According to the learned potential PET-MAD, at its own relaxed structure and not DFT's, orthorhombic Ti4CaN6 (Pmmm, No. 47) has a V_0 (MLIP-relaxed structure) of 13.19 Å3/atom, a MLFF-predicted E_form after MLFF relaxation of -1.588 eV atom⁻¹ and a formation energy with respect to competing phases, with relaxations and energies from the same ML interatomic potential of 102 meV per atom.
At the DD-r2SCANH with spin-orbit coupling level, hexagonal Cs2SiF6 (P6_3mc, No. 186) shows a difference between the lowest direct and fundamental band gaps (E_dir − E_g) in DD-r2SCANH of 0.03 eV.
According to DFT-r2SCAN, cubic Ga4Cr (Im-3m, No. 229) has a computed bandgap of 0.00 eV.
At the r2SCAN+U level, monoclinic Fe9Co3O16 (P2, No. 3) shows an E_form of -1.61 eV atom⁻¹.
According to DFT-r2SCAN, cubic CsF (F-43m, No. 216) has an E_form of -2.76 eV atom⁻¹. When CsF (Fm-3m) is measured, the formation enthalpy is -554.8 kJ/mol (298 K, thermochemical table).
According to r2SCAN+rVV10, Ra7SrO8 (P4/mmm) has a density of 8.31 g/cc and a decomposition energy (negative if stable) of 28 meV per atom.
According to r2SCAN+rVV10, triclinic Al4BiSe5 (P1, No. 1) has a first-step mass loss due to Se release of 55.5 %.
According to r2SCAN+rVV10, triclinic CrIBr2 (P-1, No. 2) has a maximum local moment m_max of 2.89 μ_B, a magnetization of 0.30 T and a magnetic energy difference ΔE = E_other − E_FM (lowest-energy other order) of 1 meV per magnetic atom.
At the r2SCAN+rVV10 level, monoclinic Nb3Rb2Cl9 (C2/m, No. 12) shows a total magnetic moment per atom of 0.00 μB/atom.
According to DFT-r2SCAN, delta-MoN (P6_3mc, No. 186) has a rigidity modulus of 209 GPa and a tensile modulus of 521 GPa. In experiments on it, the shear modulus is 190 GPa (ultrasonic sound velocities).
According to DFT-r2SCAN, orthorhombic OsTiP (Ima2, No. 46) has a computed bandgap of 0.00 eV. When OsTiP (C22 (Fe2P type), P-62m) is measured, the band gap is 0 eV (a metal, no gap).
According to r2SCAN with independent particles and HSE06's gap, K2PbNi2(CN)4 (Fmm2) (gap: HSE06, wavelength: 589, thickness: 500) has an independent-particle electronic dielectric constant of 15.04.